First-principles data

PET-OMat-S (machine-learned potential) predicts that CoCu3 (Pmm2) (remark: without LO-TO splitting) has a highest zone-center phonon frequency of 260 cm-1. PBE gives MnNi2Zn (#47) (+4.5% shear strain between [010] and [100]) a density of states within about 0.2 eV of the Fermi level of 0.443 states/eV per atom, a mean Fermi velocity of 4.510 10⁵ m/s, a spin polarisation near the Fermi level of 4.41 %, a largest spin moment on one atom of 3.308 μB, an energy relative to the unstrained cell of 8.973 meV/atom and a shear stress of 5.277 GPa. r2SCAN+rVV10 gives Pb3Zr2O7 (I4/mmm) a lowest optical phonon at the zone centre (negative if imaginary) of -111.0 cm⁻¹. PBEsol predicts that LiAgIn2Te4 (#82) has a bulk modulus of 33 GPa. PBE+rVV10L gives In2NSe (R-3m) a density of states within about 0.2 eV of the Fermi level of 0.249 states/eV per atom and a mean Fermi velocity of 9.352 10⁵ m/s. PBE+D3(BJ) predicts that Li4BaN2 (#141) (+1% biaxial strain in the (110) plane) (remark: doubtful) has a hole mass (harmonic mean over directions) of 2.020 m_e. GW (G₀W₀@PBE) predicts that GaAlAs2 (#156) has a computed band gap of 1.52 eV. rev-vdW-DF2 predicts that Sn2AsI (#26) (-2.4% uniaxial strain along [001], other dimensions held) has a density of states within about 0.2 eV of the Fermi level of 0.209 states/eV per atom, an energy relative to the unstrained cell of 2.037 meV/atom and a uniaxial stress, positive in tension of -0.891 GPa. r2SCAN+rVV10 predicts that ScMnCo (Amm2) (-1% biaxial strain in the (100) plane) has a density of states within about 0.4 eV of the Fermi level of 0.834 states/eV per atom, a spin polarisation near the Fermi level of -4.71 % and a largest spin moment on one atom of 2.873 μB. PBEsol gives BaSr2Cl6 (#174) (-1.5% biaxial strain in the (0001) plane) a volume of 25.3 Å³/atom. PBEsol gives RbLiTa2O6 (#25) (+1% uniaxial strain along [100]) (remark: doubtful) a hole mass (harmonic mean over directions) of 1.730 m_e. PBEsol gives NbZr3O8 (#115) (at 1.5 GPa) a lattice constant a of 3.566 Å, a lattice constant c of 10.20 Å, a density of 6.334 g/cm³, a mean distance to the nearest neighbour of 2.067 Å, a shortest distance from O to its first shell of neighbours of 2.044 Å and a longest distance from O to its first shell of neighbours of 2.583 Å. r2SCANh predicts that In2GaAsSb2 (#31) (+1.2% uniaxial strain along [100]) (remark: doubtful) has a computed band gap of 0.40 eV. r2SCAN predicts that InGa5Sc2N8 (#111) has a volume of 12.6 Å³/atom. LDA gives TaW2Co2 (#139) a density of states within about 0.2 eV of the Fermi level of 1.056 states/eV per atom. PBEsol+SOC gives Li2PdCd (#225) (on the lattice of Li2PdAg) (remark: doubtful) a mean Fermi velocity of 9.241 10⁵ m/s. PBE+rVV10L gives TiPtS4 (#10) (at 3 GPa) a volume of 17.9 Å³/atom. PBE predicts that Ag2PbSnSe4 (#82) (+2.25% shear strain between [110] and [001]) has a computed smallest direct gap of 1.063 eV. PBE predicts that Cu (I4/mmm) (at 9 GPa) has a volume of 11.4 Å³/atom. Measurements on Cu (Fm-3m) at ambient pressure find a volume of 11.81 Å³/atom (diffraction). LDA gives wurtzite AlSb (P63mc) a volume of 28.4 Å³/atom. In experiments on AlSb (F-43m), the volume is 28.86 Å³/atom (diffraction). PBEsol gives WTiO4 (#65) (+1% uniaxial strain along [010]) a volume of 10.8 Å³/atom. LDA gives Hg2SeTe (#166) a density of states within about 0.2 eV of the Fermi level of 0.506 states/eV per atom and a mean Fermi velocity of 6.649 10⁵ m/s. PET-OMat-S (machine-learned potential) gives rutile NbO2 a volume of 12.3 Å³/atom. In the lab, NbO2 (I41/a) shows a volume of 11.72 Å³/atom (diffraction). r2SCAN+D3(BJ) predicts that LuAgV4O12 (#2) (remark: doubtful: it includes the strain energy of another functional's geometry) has a formation energy of -2.52 eV/atom.